First-principles data

As measured, PdSn2 (I41/acd) has a volume of 21.37 Å³/atom (diffraction). At the GGA-PBEsol level, PdSn2 [I4_1/acd] shows a V/N of 21.4 Å³ per atom.